compound; symmetry; case; functional; remark; result; expt.
TiWN; P3m1; -; PET-OMat-S (machine-learned potential); -; "shear modulus (Hill average) 111.3 GPa; Young's modulus (Hill average) 288.7 GPa; elastic constant C11 408.5 GPa; elastic constant C12 120.6 GPa; elastic constant C13 168.8 GPa; elastic constant C33 406.1 GPa"; -
CeOSe; F4̄3m; -; PBE; without LO-TO splitting; highest zone-center phonon 217 cm-1; -
tetragonal BaTiO3; P4mm; -; PW91; -; formation energy -3.31 eV/atom; formation enthalpy -1659.8 kJ/mol (298 K)
molybdenum(IV) sulfide; -; freestanding sheet; PBEsol; -; calculated smallest direct gap 1.815 eV; -
K2GeF6; P-3m1; -0.75% uniaxial strain along [0001]; PBEsol; -; "energy relative to the unstrained cell 0.266 meV/atom; uniaxial stress, positive in tension -0.327 GPa"; -
sulphur; P3₁21; -; PBE; doubtful; volume 34.0 Å³/atom; S (Fddd): volume 25.76 Å³/atom (298 K, diffraction)
Ba2FeNbO6; P4/mmm; +3.6% uniaxial strain along [001]; r2SCAN; not the ground state; "density of states within about 0.2 eV of the Fermi level 0.166 states/eV per atom; spin polarisation near the Fermi level -64.63 %; largest spin moment on one atom 3.768 μB; energy relative to the unstrained cell 7.902 meV/atom; uniaxial stress, positive in tension 4.883 GPa"; -
Zr₃NbTi₄Si₈; Pmm2; -; PBE; -; longest distance from Ti to its first shell of neighbours 2.993 Å; -
Sc₂GaAl₂As₅; Imm2; -; LDA; -; volume 24.0 Å³/atom; -
Cd₅SnS₂Se₄; P3m1; -; PBEsol; -; electron effective mass 0.14 m_e; -
SnPtS₄; P2/m; biaxial ε∥ = -0.75%, (001) plane; MACE-MPA-0+D3(BJ) (machine-learned potential); -; lowest optical phonon at the zone centre (negative if imaginary) 96.77 cm⁻¹; -
HfS; P63mc; -; PET-MAD-S 1.6 (machine-learned potential); -; "shear modulus (Hill average) 31.19 GPa; Young's modulus (Hill average) 85.46 GPa; energy relative to the P-6m2 structure 580.7 meV/atom; Poisson's ratio (Hill average) 0.370"; -
Sn2Ge2SSe3; Pm; at 1.5 GPa; r²SCAN+rVV10; -; "lattice constant a 4.448 Å; lattice constant b 3.902 Å; lattice constant c 10.98 Å; density 5.680 g/cm³; mean distance to the nearest neighbour 2.575 Å; shortest distance from Sn to its first shell of neighbours 2.594 Å"; -
anatase-type SnO2; I41/amd; -4.5% biaxial strain in the (100) plane; rigid-ion Morse (force field); -; "energy relative to the unstrained cell 68.57 meV/atom; mean in-plane stress, positive in tension -20.38 GPa"; -
SrCaHfZrO₆; F4̄3m; at p = 6 GPa; r²SCAN+rVV10; -; calculated smallest direct gap 4.120 eV; -
Sr2ZrHfO6; Amm2; at 2 GPa; PBEsol; -; "lattice constant a 8.191 Å; lattice constant b 5.790 Å; lattice constant c 5.820 Å; density 6.510 g/cm³; mean distance to the nearest neighbour 2.155 Å; mean distance from the Hf site to its 6 nearest neighbours 2.048 Å"; -
LiIn; Fd3̄m; -; PET-OMAD-S (machine-learned potential); -; volume 19.5 Å³/atom; volume 19.53 Å³/atom (diffraction)
CoAu₃AgCd₃; P4mm; under uniaxial strain of -0.8% in the [001] direction; PBE; -; mean transverse strain 0.381 %; -
CsSnI₂Br; P4/mmm; biaxial ε∥ = +2.4%, (001) plane; LDA; -; volume 43.4 Å³/atom; -
Li₃PTe₄; I4̄2m; -; PET-OMAD-S (machine-learned potential); doubtful: it relaxed to a cell whose proportions differ from the given one's by over 8%; "shear modulus (Hill average) 9.08 GPa; Young's modulus (Hill average) 23.97 GPa; elastic constant C11 40.76 GPa; elastic constant C12 13.69 GPa; elastic constant C13 18.08 GPa; elastic constant C33 23.74 GPa"; -
TiBiFe₂O₆; R3; -; PBE; not the ground state; formation energy -1.65 eV/atom; -
SnWS5; I4mm; -; PBE; -; lowest optical phonon at the zone centre (negative if imaginary) -30.82 cm⁻¹; -
rocksalt strontium sulphide; -; biaxial ε∥ = +2.4%, (110) plane; PET-MAD-S 1.6 (machine-learned potential); -; volume 28.6 Å³/atom; unstrained SrS (Fm-3m): volume 27.26 Å³/atom (diffraction)
PdPtNi₂Si₄; Pm; under uniaxial strain of +4.5% in the [010] direction; LDA+SOC; -; calculated band gap 0.00 eV; -
VNbO4; Cmmm; -; PBE; -; magnetic moment 0.30 μB/atom; -
LuCdSn; F4̄3m; -; PBE; -; "density of states within about 0.2 eV of the Fermi level 0.658 states/eV per atom; mean Fermi velocity 6.098 10⁵ m/s"; -
Ga₂AlN₃; R3; -; PBE; -; "lattice constant a 5.520 Å; lattice constant c 15.53 Å; density 5.067 g/cm³; mean distance to the nearest neighbour 1.930 Å; shortest distance from Ga to its first shell of neighbours 1.952 Å; longest distance from Ga to its first shell of neighbours 1.981 Å"; -
GeSb₂Se₄; R3̄m; -; LDA; -; volume 23.2 Å³/atom; -
La₂AlRuSe₆; P4/mmm; -; LDA; doubtful; largest spin moment on one atom 0.869 μB; -
MoCSi; I4mm; -; PET-OMAD-S (machine-learned potential); -; lowest optical phonon at the zone centre (negative if imaginary) 182.8 cm⁻¹; -
MgZnSi₂O₆; R3; -; PBE; -; calculated band gap 4.64 eV; -
Cs₂YAgF₆; Fm3̄m; biaxial ε∥ = +3%, (110) plane; PBE; without LO-TO splitting; highest zone-center phonon 453 cm-1; -